Simulation summary

Q: What does r²SCAN+rVV10 give for FeSnAs (Pmmn, orthorhombic)?
A: The calculated E<sub>g</sub> is 0.00 eV.

Q: What does r²SCAN+U+rVV10 give for NiSbO(PO<sub>4</sub>) (P-1, triclinic)?
A: The V/N is 12.0 Å³/atom.

Q: What does PBEsol give for Hf<sub>5</sub>Ni<sub>7</sub>Cu<sub>5</sub>Al<sub>3</sub> (R3m, rhombohedral)?
A: The V/N is 13.6 Å³/atom.

Task: estimate the r²SCAN+rVV10 result for NbVSe2 (P63/mmc).
Answer: largest local moment 2.27 μB, saturation magnetization 0.00 T, magnitude of the spin polarisation of the Fermi-level density of states 0.00 % and energy of the lowest non-ferromagnetic order relative to the ferromagnetic state -261 meV per magnetic atom

Q: What does r2SCAN give for the TaNb<sub>4</sub>Fe<sub>4</sub>Ge<sub>4</sub>(231) surface (I4/m, tetragonal)?
A: The surface energy γ is 2.01 J/m^2.

Q: What does r²SCAN+D4 give for Sb4Po4SeS (P2/m)?
A: The formation energy is -0.13 eV/atom.

Q: What does HSE06+D3 give for Bi<sub>2</sub>IrSe<sub>5</sub> (C2/m, monoclinic)?
A: The calculated smallest direct band-gap energy E<sub>g</sub>,dir is 1.38 eV and the density is 8.60 g/cm3.

Q: What does r2SCAN give for LiHgPb2 (P4/mmm)?
A: The net spin moment is 0.00 μB/atom.

Q: What does r2SCAN give for Ta<sub>3</sub>B (P4/mbm, tetragonal)?
A: The V/N is 14.8 Å³/atom.

Task: estimate the r²SCAN+rVV10 result for PtHfTeSe<sub>6</sub> (P1, triclinic).
Answer: net spin moment 0.00 μB/atom

Q: What does r²SCAN+rVV10 give for NiAgZnBi<sub>2</sub> (R3m, rhombohedral)?
A: The density is 10.12 g/cm3, the E<sub>hull</sub> (compound itself excluded from the hull) is 175 meV atom⁻¹, the E<sub>coh</sub> per atom is 2.90 eV/atom and the DOS(E<sub>F</sub>) is 0.47 per eV per atom.

Q: What does r2SCAN give for Cr<sub>6</sub>Pt (C2/m, monoclinic)?
A: The largest local moment is 2.96 μB, the saturation magnetization is 0.00 T and the magnitude of the spin polarisation of the Fermi-level density of states is 0.00 %.

Q: What does r²SCAN+U give for Li<sub>3</sub>Mg<sub>2</sub>Mo<sub>3</sub>O<sub>8</sub> (I2<sub>1</sub>3, cubic)?
A: The density is 5.08 g/cm3 and the E<sub>hull</sub> (compound itself excluded from the hull) is 38 meV atom⁻¹.

Task: estimate the HSE06 result for Si<sub>3</sub>PCl (Pca2<sub>1</sub>, orthorhombic).
Answer: calculated smallest direct band-gap energy E<sub>g</sub>,dir 2.56 eV

Q: What does r²SCAN+U+rVV10 give for Fe<sub>3</sub>(PO<sub>4</sub>)(OH)<sub>6</sub>·3H<sub>2</sub>O (R3m, rhombohedral) (remark: the magnetic order is undecided)?
A: The net spin moment is 0.17 μB/atom.

Q: What does the RPA on the spins' coupling (on r²SCAN+U's orbitals) give for CoCrF<sub>7</sub> (C2/m, monoclinic)?
A: The E<sub>AFM</sub> − E<sub>FM</sub> (RPA) is -39 meV per magnetic atom.

Q: What does r²SCAN+rVV10 give for CuSc2O3(TeO3) (Pca21)?
A: The density is 5.32 g/cm3, the E<sub>hull</sub> (compound itself excluded from the hull) is 117 meV atom⁻¹ and the E<sub>coh</sub> per atom is 5.59 eV/atom.

Task: estimate the r2SCAN result for AlGe<sub>3</sub>MoN<sub>5</sub> (P-3m1, trigonal).
Answer: density 5.32 g/cm3, E<sub>hull</sub> (compound itself excluded from the hull) 73 meV atom⁻¹, E<sub>coh</sub> per atom 4.94 eV/atom and DOS(E<sub>F</sub>) 0.07 per eV per atom

Task: estimate the G0W0 with spin-orbit coupling result for MgSc<sub>2</sub>Se<sub>4</sub> spinel.
Answer: calculated E<sub>g</sub> 2.66 eV
In the lab, it shows an optical gap of 2.3 eV (a weak edge, below a stronger one near 2.8 eV, at 295 K, from a Tauc plot of absorption, on a powder).

Task: estimate the r2SCAN result for TaMo<sub>2</sub>GaB<sub>4</sub> (Pmmm, orthorhombic).
Answer: compression modulus 269 GPa

Q: What does r²SCAN+U give for SrCr2O4 (Pmmn)?
A: The density is 4.83 g/cm3 and the E<sub>hull</sub> (compound itself excluded from the hull) is -63 meV atom⁻¹.

Task: estimate the r2SCAN result for W9Si (Cmmm).
Answer: calculated E<sub>g</sub> 0.00 eV

Task: estimate the r²SCAN+U result for La<sub>2</sub>Ni<sub>2</sub>O<sub>5</sub> (C2/c, monoclinic).
Answer: V/N 12.7 Å³/atom

Task: estimate the r2SCAN result for Sr<sub>3</sub>HfO<sub>5</sub> (Pnma, orthorhombic).
Answer: V/N 15.9 Å³/atom

Task: estimate the r2SCAN result for FeCo4Ir (P-6m2).
Answer: formation energy 0.08 eV/atom

Task: estimate the r2SCAN result for NbV<sub>2</sub>S (Cmcm, orthorhombic).
Answer: G 100 GPa and Young's modulus (Y) 258 GPa

Q: What does r2SCAN give for Mn<sub>5</sub>Fe<sub>2</sub>S<sub>8</sub> (P2, monoclinic)?
A: The V/N is 21.3 Å³/atom.

Task: estimate the r2SCAN result for La<sub>2</sub>NbAg (P4/nmm, tetragonal).
Answer: V/N 28.6 Å³/atom

Q: What does r2SCAN give for Mn<sub>2</sub>FeIr (P4/mmm, tetragonal)?
A: The calculated E<sub>g</sub> is 0.00 eV.

Q: What does optB86b-vdW give for Co<sub>2</sub>Zn<sub>3</sub> (I4/mmm, tetragonal) (remark: the magnetic order is undecided)?
A: The net spin moment is 0.00 μB/atom.

Task: estimate the r2SCAN result for Mn<sub>2</sub>AlGe<sub>2</sub> (Cmmm, orthorhombic).
Answer: largest local moment 3.83 μB, saturation magnetization 0.04 T, magnitude of the spin polarisation of the Fermi-level density of states 12 % and energy of the lowest non-ferromagnetic order relative to the ferromagnetic state -100 meV per magnetic atom

Task: estimate the r²SCAN+rVV10 result for Ag<sub>2</sub>TaSbO<sub>6</sub> (Imma, orthorhombic).
Answer: net spin moment 0.00 μB/atom